PBE run on ZrTiSi2 (space group Pmmm) finished: V/N = 16.4 Å³/atom
r2SCAN run on θ-Al2O3, -1.5% biaxial strain in the (001) plane finished: V/N = 9.2 Å³/atom; vs observed: unstrained Al2O3 (C2/m): volume = 9.37 Å³/atom (diffraction)
revPBE run on w-BN, +1.6% biaxial strain in the (10-10) plane finished: V/N = 6.2 Å³/atom; vs observed: unstrained BN (F-43m): volume = 5.91 Å³/atom (diffraction)
MACE-MPA-0 (machine-learned potential) run on HfGe3O8 (space group Immm) finished: V/N = 10.5 Å³/atom
PET-OMat-S (machine-learned potential) run on Ni2PCl (space group P3m1) finished: V/N = 15.9 Å³/atom
PBE+U run on TiMnO3F2 (space group P21/m) finished: V/N = 13.1 Å³/atom
PBEsol run on Al2Ga2PAs3 (space group Cm), -2% uniaxial strain along [100] finished: V/N = 21.9 Å³/atom
MACE-MPA-0 (machine-learned potential) run on ordered Mg0.5Zn0.5O (space group P3m1) finished: V/N = 12.3 Å³/atom
PBE+D3(BJ) run on Mo2WTaSe8 (space group Pmm2), +2.4% biaxial strain in the (010) plane finished: V/N = 20.9 Å³/atom
rev-vdW-DF2 run on In2Ge2O5 (space group P-3m1) finished: V/N = 13.6 Å³/atom
PBE+D3(BJ) run on MoW2TaS8 (space group Pmm2) finished: V/N = 17.6 Å³/atom
PBEsol run on La3Mn3Al2C2 (space group P-4m2) finished: V/N = 19.1 Å³/atom
MACE-MPA-0 (machine-learned potential) run on MnP-type FeAs (space group Pnma) finished: V/N = 13.2 Å³/atom; vs observed: volume = 13.81 Å³/atom (diffraction)
MACE-MPA-0 (machine-learned potential) run on NbTaLi2O6 (space group R-3), +1.2% biaxial strain in the (0001) plane finished: V/N = 11.2 Å³/atom
PBE+U run on Rh4V3CaO12 (space group Im-3) finished: V/N = 11.0 Å³/atom
PBEsol run on Au3Zn3Si2 (space group Pmmm), at 8 GPa finished: V/N = 14.7 Å³/atom